At the HSE level, Re4Se3Te5 (Cm) shows a computed band gap of 0.00 eV.
At the HSE level, Al4GaSc3N8 (Cm) (ε_biax = -1% in the (010) plane) shows a computed band gap of 4.51 eV.
According to GGA-PBEsol, half-Heusler TiNiGe (F-43m) (+2.4% uniaxial strain along [111]) has a computed band gap of 0.56 eV.
According to HSE, Ga2Al5P6As (R3m) (at 2 gigapascals) has a computed band gap of 2.00 eV.
According to GGA-PBEsol, Cd2Cu2Ca3P4 (P-3m1) (same cell size and shape as Ca3Cu2Zn2P4) has a computed band gap of 0.00 eV.
At the HSE level, PbS3 (P21/m) (at 3 gigapascals) (remark: doubtful) shows a computed band gap of 0.21 eV.
According to HSE12s, NpIr2 (Fd-3m) has a computed band gap of 0.00 eV. In the lab, it shows a band gap of 0 eV (a metal, no gap).
According to HSE, Hf2Co (I4/mcm) has a computed band gap of 0.00 eV. As measured, Hf2Co (E9_3, Fd-3m) has a band gap of 0 eV (a metal, no gap).
According to r2SCAN+rVV10+SOC, Pt3SnZrSe10 (P3m1) (ε_biax = -0.8% in the (0001) plane) has a computed band gap of 0.00 eV.
At the r2SCAN+SOC level, ZnPt6Fe (P4/mmm) shows a computed band gap of 0.00 eV.
At the HSE06+D3(BJ) level, As4Se2S3 (C2/c) shows a computed band gap of 1.39 eV.
According to HSE, TaNb6WC4 (P3m1) (at 2 GPa) has a computed band gap of 0.00 eV.